- MnP-type nickel germanide, [001] axis strained uniaxially by -0.5%: LDA a-axis length 5.242 Å, b-axis length 3.435 Å, unit cell dimension c 5.645 Å, density ρ 8.581 g/cm³, average nearest-neighbor distance 2.297 Å, minimum first-shell distance around Ge 2.297 Å; vs experiment: NiGe (Pnma): a = 5.4, b = 3.45, c = 5.85 Å (powder, X-ray diffraction, on the paper's own axes)